DFT results

Experimentally, bulk Ag (phase not stated) has a band gap of 0 eV (a metal, no gap). We ran SCC-DFTB (tight binding) on the (0001) surface of 4H-Ag in P63/mmc (11.9 Å film) and found that its calculated band-gap energy is 0.00 eV.

When a (100) film of Pt2Pd3 (about 8 Å thick ({211} on the underlying cubic axes), with Zn for the outermost Pd) is calculated with DFT (PBE), the calculated band-gap energy is 0.00 eV.

When TiCaO3 (Pnma) is measured, the band gap is 3.5 eV (approximate value). When TiCaO3 in R-3, no. 148 is calculated with WC, the calculated band-gap energy is 3.66 eV.

Experiment gives bulk SiO2 (quartz, P3121) a band gap of 9.3 eV (single crystal, 298 K, indirect). We ran HSE06@PBE on alpha-quartz SiO2(0001) surface (7.3 Å thick) and found that its calculated band-gap energy is 5.63 eV.

In the lab, Ga2S3 (Cc) shows an optical gap of 3.44 eV (α, monoclinic). When alpha′-Ga2S3 in Cc, no. 9 is calculated with HSE06@PBE, the calculated band-gap energy is 2.77 eV.

Experimentally, GaN (F-43m) has a band gap of 3.3 eV (zincblende, low temperature). We ran r2SCAN meta-GGA on cubic GaN and found that its calculated band-gap energy is 2.10 eV.

When ordered Sn0.5Si0.5O2 in P2_1, no. 4 is calculated with HSE06@PBE, the calculated band-gap energy is 4.80 eV.

As measured, LaCl3 (P63/m) has a band gap of 7.0 eV. When hexagonal LaCl3 is calculated with HSE06 hybrid DFT, the calculated band-gap energy is 5.83 eV.